cubic antiperovskite K3IO
functional: DFT (PBEsol)
ν_VRH: 0.225
polycrystalline longitudinal sound velocity: 3.685 km s⁻¹
vt (polycrystal): 2.197 km s⁻¹
Debye temperature from elastic constants: 235.0 K

AlB2-type TiB2
functional: DFT (PBEsol)
ν_VRH: 0.122
polycrystalline longitudinal sound velocity: 11.66 km s⁻¹
vt (polycrystal): 7.656 km s⁻¹
Debye temperature from elastic constants: 1230 K
experimental value: Poisson's ratio = 0.1063, longitudinal speed of sound = 11.3 km/s (ceramic, elastic shock wave velocity), transverse speed of sound = 7.32 km/s (ceramic, density 4.48 g/cm3), Debye temperature = 1024 K

α-Sn (space group Fd-3m, cubic)
functional: PET-OMAD-S (machine-learned potential)
ν_VRH: 0.308
polycrystalline longitudinal sound velocity: 3.424 km s⁻¹
vt (polycrystal): 1.805 km s⁻¹
Debye temperature from elastic constants: 184.0 K
experimental value: Debye temperature = 210 K (gray, calorimetric, low-temperature limit); Sn (I41/amd): Poisson's ratio = 0.34 (298 K), transverse speed of sound = 1.67 km/s (polycrystal, 295 K); Sn (phase not stated): longitudinal speed of sound = 3.32 km/s (plate (bulk) velocity)

rock-salt AgBr (space group Fm-3m), at 2 GPa
functional: DFT (PBEsol)
ν_VRH: 0.415
polycrystalline longitudinal sound velocity: 3.319 km s⁻¹
vt (polycrystal): 1.264 km s⁻¹
Debye temperature from elastic constants: 152.2 K
experimental value: AgBr (Fm-3m) at ambient pressure: Poisson's ratio = 0.401 (isotropic-solid value), longitudinal speed of sound = 2.9 km/s, Debye temperature = 145 K (single crystal)

α-Li2O
functional: DFT (PBEsol)
ν_VRH: 0.168
polycrystalline longitudinal sound velocity: 9.291 km s⁻¹
vt (polycrystal): 5.869 km s⁻¹
Debye temperature from elastic constants: 960.6 K

cubic Mg2Ge
functional: DFT (PBE)
ν_VRH: 0.175
polycrystalline longitudinal sound velocity: 5.894 km s⁻¹
vt (polycrystal): 3.699 km s⁻¹
Debye temperature from elastic constants: 432.3 K
experimental value: Debye temperature = 492 K (from elastic constants measured by sound velocities at 80-300 K)

ordered In0.25Al0.75As (space group P-43m, cubic)
functional: DFT (PBEsol)
ν_VRH: 0.278
Vickers hardness HV from an empirical formula: 5.361 GPa
polycrystalline longitudinal sound velocity: 5.199 km s⁻¹
vt (polycrystal): 2.885 km s⁻¹
Debye temperature from elastic constants: 331.2 K

rocksalt SrO (space group Fm-3m, cubic)
functional: DFT (PBEsol)
ν_VRH: 0.238
polycrystalline longitudinal sound velocity: 5.833 km s⁻¹
vt (polycrystal): 3.419 km s⁻¹
Debye temperature from elastic constants: 439.6 K
experimental value: Poisson's ratio = 0.21, longitudinal speed of sound = 5.674 km/s (300 K, Hill average of single-crystal elastic constants), transverse speed of sound = 3.435 km/s (rock salt, single crystal, 298 K, Hill average from single-crystal constants, ultrasonic pulse), Debye temperature = 438.1 K (rock salt, 298 K, from elastic constants, Hill average of single-crystal elastic constants, ultrasonic pulse)

rocksalt MgSe
functional: DFT (PBEsol)
ν_VRH: 0.223
polycrystalline longitudinal sound velocity: 5.426 km s⁻¹
vt (polycrystal): 3.240 km s⁻¹
Debye temperature from elastic constants: 392.0 K

cubic CdF2, on the lattice of HgF2
functional: DFT (PBEsol)
ν_VRH: 0.371
polycrystalline longitudinal sound velocity: 4.069 km s⁻¹
vt (polycrystal): 1.844 km s⁻¹
Debye temperature from elastic constants: 255.5 K
experimental value: unstrained CdF2 (fluorite, Fm-3m): Poisson's ratio = 0.358 (295 K, Hill average of single-crystal constants, ultrasonic pulse), longitudinal speed of sound = 4.838 km/s (295 K, Hill average of single-crystal constants, ultrasonic pulse), transverse speed of sound = 2.26 km/s (295 K, Hill average of single-crystal constants, ultrasonic pulse), Debye temperature = 322.7 K (295 K, from elastic constants, Hill average of single-crystal constants, ultrasonic pulse)

ordered W0.25Mo0.75 (space group P2/m, monoclinic)
functional: DFT (PBEsol)
ν_VRH: 0.299
polycrystalline longitudinal sound velocity: 6.093 km s⁻¹
vt (polycrystal): 3.262 km s⁻¹
Debye temperature from elastic constants: 435.7 K

B2 TaMo, on the lattice of WMo
functional: DFT (PBEsol)
ν_VRH: 0.339
polycrystalline longitudinal sound velocity: 5.504 km s⁻¹
vt (polycrystal): 2.715 km s⁻¹
Debye temperature from elastic constants: 363.7 K

A15 V3Sn (space group Pm-3n)
functional: DFT (PBEsol)
ν_VRH: 0.469

W2AgPt (space group Pmm2, orthorhombic)
functional: DFT (PBEsol)
ν_VRH: 0.333
polycrystalline longitudinal sound velocity: 4.748 km s⁻¹
vt (polycrystal): 2.374 km s⁻¹
Debye temperature from elastic constants: 318.7 K

antifluorite Li2Se, +0.5% biaxial strain in the (001) plane
functional: DFT (PBEsol)
ν_VRH: 0.191
polycrystalline longitudinal sound velocity: 4.892 km s⁻¹
vt (polycrystal): 3.023 km s⁻¹
Debye temperature from elastic constants: 381.2 K

YZn (space group R-3m)
functional: PET-OMAD-S (machine-learned potential)
ν_VRH: 0.282
polycrystalline longitudinal sound velocity: 4.122 km s⁻¹
vt (polycrystal): 2.272 km s⁻¹
Debye temperature from elastic constants: 269.8 K
experimental value: YZn (Pm-3m): Debye temperature = 306.8 K (single crystal, from elastic constants, single-crystal elastic constants)

zinc-blende ZnSe (space group F-43m)
functional: DFT (PBEsol)
ν_VRH: 0.308
polycrystalline longitudinal sound velocity: 4.405 km s⁻¹
vt (polycrystal): 2.321 km s⁻¹
Debye temperature from elastic constants: 274.1 K
experimental value: Poisson's ratio = 0.28 (zinc blende), longitudinal speed of sound = 4.27 km/s (298 K), transverse speed of sound = 2.46 km/s, Debye temperature = 276 K (calorimetric, T→0 limit from published cryogenic heat capacities)

rocksalt SrS
functional: DFT-LDA
ν_VRH: 0.238
polycrystalline longitudinal sound velocity: 5.285 km s⁻¹
vt (polycrystal): 3.097 km s⁻¹
Debye temperature from elastic constants: 346.3 K

CsBr (space group Pm-3m, cubic), on the lattice of CsCl
functional: DFT (PBEsol)
ν_VRH: 0.275
polycrystalline longitudinal sound velocity: 3.088 km s⁻¹
vt (polycrystal): 1.721 km s⁻¹
Debye temperature from elastic constants: 176.9 K
experimental value: unstrained CsBr (CsCl structure, Pm-3m): longitudinal speed of sound = 2.464 km/s (polycrystal, derived from elastic constants and density, VRH average), transverse speed of sound = 1.393 km/s (polycrystal, derived from elastic constants and density, VRH average), Debye temperature = 136.8 K (293 K, from elastic constants, Hill average of single-crystal constants); unstrained CsBr (CsCl type, Pm-3m): Poisson's ratio = 0.263 (single crystal, 286 K, Hill average of single-crystal constants, ultrasonic pulse)

fluorite-type SrCl2
functional: DFT (PBEsol)
ν_VRH: 0.327
polycrystalline longitudinal sound velocity: 4.274 km s⁻¹
vt (polycrystal): 2.167 km s⁻¹
Debye temperature from elastic constants: 239.3 K
experimental value: Poisson's ratio = 0.327 (fluorite, 298 K, Hill average of single-crystal constants, Brillouin scattering elastic constants), longitudinal speed of sound = 4.152 km/s (fluorite, single crystal, 300 K, isotropic Hill average from single-crystal elastic constants, ultrasonic pulse), transverse speed of sound = 2.173 km/s (fluorite, 298 K, isotropic Hill average from single-crystal constants, Brillouin scattering elastic constants), Debye temperature = 238.4 K (fluorite, 300 K, from elastic constants, Hill average from single-crystal constants)

KF (space group Fm-3m)
functional: DFT (PBEsol)
ν_VRH: 0.271
polycrystalline longitudinal sound velocity: 4.757 km s⁻¹
vt (polycrystal): 2.667 km s⁻¹
Debye temperature from elastic constants: 332.8 K
experimental value: Poisson's ratio = 0.283 (rock salt, 300 K, Hill average of single-crystal constants, ultrasonic pulse), longitudinal speed of sound = 4.63 km/s (rock salt, 300 K, Hill average of single-crystal constants, ultrasonic pulse), transverse speed of sound = 2.549 km/s (rock salt, 300 K, Hill average of single-crystal constants, ultrasonic pulse), Debye temperature = 336 K (calorimetric, low-temperature limit)

RhAl3 (space group Pm-3m, cubic)
functional: DFT (PBEsol)
ν_VRH: 0.341
polycrystalline longitudinal sound velocity: 6.357 km s⁻¹
vt (polycrystal): 3.123 km s⁻¹
Debye temperature from elastic constants: 431.2 K

CaBr2 (space group Fm-3m, cubic)
functional: DFT (PBEsol)
ν_VRH: 0.365

AlN, -0.5% biaxial strain in the (10-10) plane
functional: DFT (PBEsol)
ν_VRH: 0.259
polycrystalline longitudinal sound velocity: 10.58 km s⁻¹
vt (polycrystal): 6.036 km s⁻¹
Debye temperature from elastic constants: 914.7 K
experimental value: unstrained AlN (P63mc): Poisson's ratio = 0.24 (ceramic, substrate material), longitudinal speed of sound = 10570 m/s, transverse speed of sound = 6.4 km/s (from the single-crystal elastic constants); unstrained AlN (hexagonal, P63mc): Debye temperature = 950 K (from elastic constants, from polycrystalline elastic constants)